| crystal | space group | theory | remark | result | expt. |
|---|---|---|---|---|---|
| trigonal gadolinium indium oxide (Gd3In5O12) | #164 | r2SCAN | - | largest atomic magnetic moment 6.86 Bohr magnetons; magnetisation μ_0M 0.00 T; energy gain of the FM state over the most stable alternative spin configuration -4 meV per magnetic atom | - |
| trigonal V2FeIr intermetallic | #165 | r2SCAN | - | largest atomic magnetic moment 2.73 Bohr magnetons; magnetisation μ_0M 0.00 T; magnitude of the spin polarisation P at the Fermi energy 0.00 %; energy gain of the FM state over the most stable alternative spin configuration -19 meV per magnetic atom | - |
| monoclinic iron indium gallium oxide (Fe6In7GaO21) | #11 | r2SCAN+U | - | largest atomic magnetic moment 3.88 Bohr magnetons; magnetisation μ_0M 0.00 T; energy gain of the FM state over the most stable alternative spin configuration -170 meV per magnetic atom | - |
| orthorhombic chromium manganese carbide (Cr2MnC) | #62 | r2SCAN | the magnetic order is undecided | largest atomic magnetic moment 2.56 Bohr magnetons; magnetisation μ_0M 0.25 T; magnitude of the spin polarisation P at the Fermi energy 28 %; energy gain of the FM state over the most stable alternative spin configuration 4 meV per magnetic atom | - |
| hexagonal gadolinium bismuth oxide (GdBiO3) | #194 | r2SCAN | the magnetic order is undecided | largest atomic magnetic moment 6.81 Bohr magnetons; magnetisation μ_0M 0.97 T; energy gain of the FM state over the most stable alternative spin configuration 0.0 meV per magnetic atom | - |
| rhombohedral calcium titanium selenide (CaTiSe2) | #166 | r2SCAN | - | largest atomic magnetic moment 1.43 Bohr magnetons; magnetisation μ_0M 0.00 T; energy gain of the FM state over the most stable alternative spin configuration -67 meV per magnetic atom | - |
| trigonal Zr2TaFe6 intermetallic | #164 | PBEsol | - | largest atomic magnetic moment 1.66 Bohr magnetons; magnetisation μ_0M 0.82 T; magnitude of the spin polarisation P at the Fermi energy 32 %; energy gain of the FM state over the most stable alternative spin configuration 7 meV per magnetic atom | - |
| triclinic Nb2 O6 Se1 | #2 | r2SCAN+rVV10 | - | largest atomic magnetic moment 0.34 Bohr magnetons; magnetisation μ_0M 0.00 T; energy gain of the FM state over the most stable alternative spin configuration -32 meV per magnetic atom | - |
| RhRu2O6 | P42/mnm | r2SCAN | - | largest atomic magnetic moment 0.59 Bohr magnetons; magnetisation μ_0M 0.00 T; magnitude of the spin polarisation P at the Fermi energy 0.00 %; energy gain of the FM state over the most stable alternative spin configuration -22 meV per magnetic atom | - |
| TiRu3O6 | P21/c | r2SCAN+U | - | largest atomic magnetic moment 0.90 Bohr magnetons; magnetisation μ_0M 0.00 T; magnitude of the spin polarisation P at the Fermi energy 0.00 % | - |
| orthorhombic tungsten manganese boride (WMnB) | #63 | r2SCAN | - | largest atomic magnetic moment 3.33 Bohr magnetons; magnetisation μ_0M 0.00 T; magnitude of the spin polarisation P at the Fermi energy 0.00 %; energy gain of the FM state over the most stable alternative spin configuration -73 meV per magnetic atom | - |
| rhombohedral LaFeO3 | - | r2SCAN+U | - | largest atomic magnetic moment 3.92 Bohr magnetons; magnetisation μ_0M 0.00 T; energy gain of the FM state over the most stable alternative spin configuration -252 meV per magnetic atom | LaFeO3 (Pnma): saturation magnetisation 0.008294 T (weak ferromagnetism of canted antiferromagnet); LaFeO3 (orthorhombic perovskite, Pnma): ordered moment 4.6 μB (for Fe) |
| orthorhombic barium cobalt zinc arsenide (BaCoZnAs2) | #74 | r2SCAN | - | largest atomic magnetic moment 1.93 Bohr magnetons; magnetisation μ_0M 0.00 T; magnitude of the spin polarisation P at the Fermi energy 0.00 %; energy gain of the FM state over the most stable alternative spin configuration -110 meV per magnetic atom | - |
| monoclinic lanthanum cobalt indium oxide (LaCoInO5) | #14 | r2SCAN+U | - | largest atomic magnetic moment 1.08 Bohr magnetons; magnetisation μ_0M 0.03 T; energy gain of the FM state over the most stable alternative spin configuration -1 meV per magnetic atom | - |
| cubic Ti6CuGa intermetallic | #210 | r2SCAN | the magnetic order is undecided | largest atomic magnetic moment 0.06 Bohr magnetons; magnetisation μ_0M 0.05 T; magnitude of the spin polarisation P at the Fermi energy 20 %; energy gain of the FM state over the most stable alternative spin configuration 1 meV per magnetic atom | - |
| HfFeCoH3 | C2 | PBEsol | - | largest atomic magnetic moment 1.33 Bohr magnetons; magnetisation μ_0M 0.00 T; magnitude of the spin polarisation P at the Fermi energy 0.00 %; energy gain of the FM state over the most stable alternative spin configuration -56 meV per magnetic atom | - |
| CaCo3Cu5 | P3m1 | r2SCAN | the magnetic order is undecided | largest atomic magnetic moment 1.95 Bohr magnetons; magnetisation μ_0M 0.53 T; magnitude of the spin polarisation P at the Fermi energy 32 %; energy gain of the FM state over the most stable alternative spin configuration 0.0 meV per magnetic atom | - |
| orthorhombic strontium vanadium oxide (Sr3VO5) | #74 | r2SCAN+U | the magnetic order is undecided | largest atomic magnetic moment 0.73 Bohr magnetons; magnetisation μ_0M 0.08 T; energy gain of the FM state over the most stable alternative spin configuration 0.0 meV per magnetic atom | - |
| FeScGeSe5 | P-1 | r2SCAN+rVV10 | - | largest atomic magnetic moment 3.30 Bohr magnetons; magnetisation μ_0M 0.00 T; energy gain of the FM state over the most stable alternative spin configuration -328 meV per magnetic atom | - |
| monoclinic strontium cobalt palladium oxide (Sr2CoPdO4) | #7 | r2SCAN+U | - | largest atomic magnetic moment 2.46 Bohr magnetons; magnetisation μ_0M 0.00 T; energy gain of the FM state over the most stable alternative spin configuration -65 meV per magnetic atom | - |
| monoclinic yttrium copper nickel sulfide (YCuNiS4) | #11 | r2SCAN+rVV10 | the magnetic order is undecided | largest atomic magnetic moment 1.05 Bohr magnetons; magnetisation μ_0M 0.00 T; magnitude of the spin polarisation P at the Fermi energy 0.00 %; energy gain of the FM state over the most stable alternative spin configuration -3 meV per magnetic atom | - |
| cubic Fe3Al intermetallic | #223 | r2SCAN | - | largest atomic magnetic moment 2.64 Bohr magnetons; magnetisation μ_0M 1.73 T; magnitude of the spin polarisation P at the Fermi energy 29 %; energy gain of the FM state over the most stable alternative spin configuration 162 meV per magnetic atom | Fe3Al (Fm-3m): ordered moment 1.46 μB (for Fe, Fe II site, average), saturation magnetisation 1.1 T (293 K) |
| tetragonal Fe3B | #82 | r2SCAN | - | largest atomic magnetic moment 2.65 Bohr magnetons; magnetisation μ_0M 2.15 T; magnitude of the spin polarisation P at the Fermi energy 33 %; energy gain of the FM state over the most stable alternative spin configuration 127 meV per magnetic atom | saturation magnetisation 1.61 T (tetragonal, 298 K) |
| marcasite LiO2 | - | r2SCAN | - | largest atomic magnetic moment 0.28 Bohr magnetons; magnetisation μ_0M 0.00 T; energy gain of the FM state over the most stable alternative spin configuration -21 meV per magnetic atom | - |